DFT results

PET-OMAD-S (machine-learned potential) gives trigonal ordered Ti<sub>1.5</sub>Zr<sub>0.5</sub>NbN<sub>3</sub> [P3m1] a volume of 10.1 Å³ per atom.

PET-OMat-S (machine-learned potential) predicts that monoclinic MnSb<sub>4</sub> [C2/m] has a volume of 26.9 Å³ per atom.

DFT (PBE) gives monoclinic ordered Sn<sub>0.3</sub>Ge<sub>0.4</sub>Si<sub>0.3</sub> [Cm] ((100) plane strained biaxially by +1.6%) a volume of 26.8 Å³ per atom.

r2SCAN+rVV10 gives SnCd3Se2Te2 [Pm] a volume of 26.1 Å³ per atom.

DFT (PBEsol) gives hexagonal ZnTe [P6<sub>2</sub>22] a volume of 25.1 Å³ per atom. In the lab, ZnTe (F-43m) shows a volume of 28.22 Å³/atom (diffraction).

PET-MAD-S 1.6 (machine-learned potential) gives monoclinic Pb<sub>7</sub>S<sub>2</sub>Se<sub>5</sub> [C2/m] a volume of 28.7 Å³ per atom.

SevenNet-l3i5+D3(BJ) (machine-learned potential) predicts that In2Ga3NAs4 [R3m] has a volume of 22.5 Å³ per atom.

DFT (PBE) gives monoclinic Pb<sub>3</sub>ZrHf<sub>2</sub>O<sub>9</sub> [Pm] a volume of 14.7 Å³ per atom.

DFT (PBEsol) predicts that tetragonal Li<sub>4</sub>NbO<sub>4</sub> [I4/m] ((001) plane strained biaxially by +2%) has a volume of 10.8 Å³ per atom.

GFN1-xTB (tight binding) predicts that monoclinic ordered Sn<sub>0.375</sub>Si<sub>0.625</sub> [C2/c] ([100] axis strained uniaxially by -1.2%) has a volume of 25.4 Å³ per atom.

SevenNet-0 (machine-learned potential) predicts that cubic ordered Na<sub>0.75</sub>Rb<sub>0.25</sub>F [Pm-3m] has a volume of 16.4 Å³ per atom.

SCAN predicts that CoNi3Si8 [R-3m] has a volume of 12.7 Å³ per atom.

DFT (PBEsol) predicts that cubic LiZnAuSn [F-43m] has a volume of 17.2 Å³ per atom.

WC predicts that Ge2Sc2S2Te3 [Cm] (at 1.5 GPa) has a volume of 24.6 Å³ per atom.

DFT (PBEsol) gives trigonal LiCrPBr [P3m1] ((0001) plane strained biaxially by +4.5%) a volume of 18.4 Å³ per atom.

MACE-MPA-0 (machine-learned potential) predicts that LaTi2NbO7 [Cmcm] has a volume of 12.7 Å³ per atom.

DFT (PBEsol) predicts that tetragonal Ga<sub>2</sub>AlP<sub>3</sub> [I-4m2] has a volume of 20.5 Å³ per atom.

DFT (PBEsol) gives orthorhombic ordered GeS<sub>0.25</sub>Se<sub>0.5</sub>Te<sub>0.25</sub> [Pmm2] a volume of 22.4 Å³ per atom.

DFT (PBE) gives trigonal Ta<sub>2</sub>Nb<sub>2</sub>CN<sub>3</sub> [P3m1] a volume of 10.8 Å³ per atom.

PET-MAD-S 1.6 (machine-learned potential) predicts that TiSi2-type RuAl<sub>2</sub> ([100] axis strained uniaxially by +1%) has a volume of 13.9 Å³ per atom.

PET-OMAD-S (machine-learned potential) predicts that monoclinic GeSi<sub>2</sub>O<sub>6</sub> [C2] ([001] axis strained uniaxially by +1.2%) has a volume of 13.2 Å³ per atom.

MEAM (force field) predicts that orthorhombic MnFeCo<sub>2</sub>Ni<sub>4</sub> [Pmm2] ((001) plane strained biaxially by +1.5%) has a volume of 11.4 Å³ per atom.

PW91 gives orthorhombic ordered In<sub>0.75</sub>Ga<sub>0.25</sub>P [Pmmm] (at 4.5 gigapascals) a volume of 19.9 Å³ per atom.

AM05 gives wurtzite AlN [P6<sub>3</sub>mc] ((0001) plane strained biaxially by -0.8%) a volume of 10.4 Å³ per atom. As measured, unstrained AlN (P63mc) has a volume of 10.43 Å³/atom (diffraction).